Crystal, Symmetry, experiment, Method, Remark, Result
Al3Pd2Gd, "P6/mmm, hexagonal", -, DFT-r2SCAN, the magnetic order is undecided, largest atomic moment 7.11 μB; magnetisation 0.00 T; size of the spin polarisation at Fermi level 0.00 %; lead of parallel spins over the best other order -4 meV per magnetic atom
Cr3Zn3O8, "R-3m, rhombohedral", -, r2SCAN+U, -, largest atomic moment 2.29 μB
AlFe7, "Im-3m, cubic", -, DFT-r2SCAN, -, largest atomic moment 2.75 μB; magnetisation 2.19 T; size of the spin polarisation at Fermi level 18 %; lead of parallel spins over the best other order 156 meV per magnetic atom
FeCo3Ge, P213, -, DFT-r2SCAN, -, largest atomic moment 2.62 μB; magnetisation 1.53 T; size of the spin polarisation at Fermi level 61 %; lead of parallel spins over the best other order 146 meV per magnetic atom
SnV3, "Pm-3n, cubic", -, DFT-r2SCAN, -, largest atomic moment 1.51 μB; magnetisation 0.00 T; size of the spin polarisation at Fermi level 0.00 %; lead of parallel spins over the best other order -56 meV per magnetic atom
V2TiN, "P4/nmm, tetragonal", -, DFT-r2SCAN, -, largest atomic moment 0.98 μB; magnetisation 0.00 T; size of the spin polarisation at Fermi level 0.00 %; lead of parallel spins over the best other order -38 meV per magnetic atom
IrRuCa2O6, "P21/c, monoclinic", -, DFT-r2SCAN, the magnetic order is undecided, largest atomic moment 1.32 μB; magnetisation 0.31 T; size of the spin polarisation at Fermi level 96 %; lead of parallel spins over the best other order 8 meV per magnetic atom
RuMn2Ba3O9, "R3m, rhombohedral", -, r2SCAN+U, -, largest atomic moment 2.57 μB; magnetisation 0.00 T
MnLaSi, "P4/nmm, tetragonal", "ordered moment = 3.27 μB (for Mn, at 1.4 K, by neutron diffraction, on a polycrystal)", DFT-r2SCAN, -, largest atomic moment 3.65 μB; lead of parallel spins over the best other order -146 meV per magnetic atom
SnGd, "Cmcm, orthorhombic", -, DFT-r2SCAN, -, largest atomic moment 7.23 μB; magnetisation 0.00 T; size of the spin polarisation at Fermi level 0.00 %; lead of parallel spins over the best other order -29 meV per magnetic atom
Mn2Pt5Zn, Pbam, -, DFT-r2SCAN, -, largest atomic moment 4.05 μB; magnetisation 0.88 T; size of the spin polarisation at Fermi level 19 %; lead of parallel spins over the best other order 15 meV per magnetic atom
Ti2MnSr3O9, "P-3m1, trigonal", -, r2SCAN+U, -, largest atomic moment 2.55 μB; magnetisation 0.00 T; lead of parallel spins over the best other order -10 meV per magnetic atom
InVTi2, "Cmcm, orthorhombic", -, DFT-r2SCAN, the magnetic order is undecided, largest atomic moment 1.91 μB; magnetisation 0.00 T; size of the spin polarisation at Fermi level 0.00 %; lead of parallel spins over the best other order -3 meV per magnetic atom
Co2Fe, "I4/mmm, tetragonal", -, DFT-r2SCAN, -, largest atomic moment 2.99 μB; magnetisation 2.26 T; size of the spin polarisation at Fermi level 58 %; lead of parallel spins over the best other order 239 meV per magnetic atom
L10 PtCr, -, "PtCr (CuAuI type, P4/mmm): ordered moment = 2.24 μB (for Cr, 300 K, atomically ordered)", r2SCAN+rVV10, -, largest atomic moment 3.02 μB; magnetisation 0.00 T; size of the spin polarisation at Fermi level 0.00 %; lead of parallel spins over the best other order -444 meV per magnetic atom
V3Mo, Fm-3m, -, DFT-r2SCAN, -, largest atomic moment 0.95 μB; magnetisation 0.00 T; size of the spin polarisation at Fermi level 0.00 %; lead of parallel spins over the best other order -14 meV per magnetic atom
Al6Fe5, "I4/mmm, tetragonal", -, r2SCAN+rVV10, -, largest atomic moment 2.20 μB; magnetisation 0.00 T; size of the spin polarisation at Fermi level 0.00 %; lead of parallel spins over the best other order -61 meV per magnetic atom
marcasite-type NiSe2, -, -, DFT-r2SCAN, -, largest atomic moment 1.18 μB; magnetisation 0.00 T; lead of parallel spins over the best other order -142 meV per magnetic atom
LiLa2RuO6, P21/c, "ordered moment = 2.2 μB (powder, for Ru, neutron diffraction)", DFT-r2SCAN, -, largest atomic moment 1.55 μB; magnetisation 0.00 T; lead of parallel spins over the best other order -18 meV per magnetic atom
Ti2NbPd, Fm-3m, -, r2SCAN+rVV10, the magnetic order is undecided, largest atomic moment 0.10 μB; magnetisation 0.03 T; size of the spin polarisation at Fermi level 13 %; lead of parallel spins over the best other order 1 meV per magnetic atom
MoFeLaCaO6, "Pc, monoclinic", -, r2SCANh, -, largest atomic moment 3.88 μB; magnetisation 0.29 T
ZrGd2O5, "P21/c, monoclinic", -, DFT-HSE06, the magnetic order is undecided, largest atomic moment 6.85 μB; magnetisation 0.00 T; lead of parallel spins over the best other order -1 meV per magnetic atom
WTi2, "P-3m1, trigonal", -, DFT-r2SCAN, -, largest atomic moment 0.44 μB; magnetisation 0.00 T; size of the spin polarisation at Fermi level 0.00 %; lead of parallel spins over the best other order -10 meV per magnetic atom
AlNi3LiO5, "C2/m, monoclinic", -, r2SCAN+U, -, largest atomic moment 1.68 μB; magnetisation 0.00 T; lead of parallel spins over the best other order -65 meV per magnetic atom
BaCo2P2O8, "P-3, trigonal", -, r2SCAN+U, -, largest atomic moment 2.50 μB; magnetisation 0.00 T; lead of parallel spins over the best other order -2 meV per magnetic atom
FeV6Ge, "Pm-3, cubic", -, DFT-r2SCAN, -, largest atomic moment 1.79 μB; magnetisation 0.00 T; size of the spin polarisation at Fermi level 0.00 %; lead of parallel spins over the best other order -12 meV per magnetic atom
L12 NiPt3, Pm-3m, -, DFT-r2SCAN, -, largest atomic moment 1.08 μB; magnetisation 0.00 T; size of the spin polarisation at Fermi level 0.00 %; lead of parallel spins over the best other order -24 meV per magnetic atom
Mn2As, "P4/nmm, tetragonal", "ordered moment = 3.5 μB (tetragonal, for Mn, 290 K, Mn II site)", DFT-r2SCAN, the magnetic order is undecided, largest atomic moment 3.99 μB; magnetisation 0.00 T; size of the spin polarisation at Fermi level 0.00 %; lead of parallel spins over the best other order -121 meV per magnetic atom
Fe10Sr10O29, "Pmmm, orthorhombic", "SrFeO2.9 (alloy, perovskite): ordered moment = 2.3 μB (for Fe, 4 K, average over Fe3+ and Fe4+, oxygen-deficient)", r2SCAN+U, the magnetic order is undecided, largest atomic moment 3.64 μB; magnetisation 0.14 T; size of the spin polarisation at Fermi level 56 %; lead of parallel spins over the best other order -2 meV per magnetic atom
CoSeBr, "Pmmn, orthorhombic", -, r2SCAN+rVV10, the magnetic order is undecided, largest atomic moment 0.08 μB; magnetisation 0.00 T; size of the spin polarisation at Fermi level 56 %; lead of parallel spins over the best other order -0.2 meV per magnetic atom
Ni2Fe7, "P-3m1, trigonal", -, DFT-r2SCAN, -, largest atomic moment 3.02 μB; magnetisation 2.39 T; size of the spin polarisation at Fermi level 52 %; lead of parallel spins over the best other order 118 meV per magnetic atom
Bi3Sr3Ba2, "P63/mcm, hexagonal", -, DFT-r2SCAN, the magnetic order is undecided, largest atomic moment 0.05 μB; magnetisation 0.03 T; size of the spin polarisation at Fermi level 5 %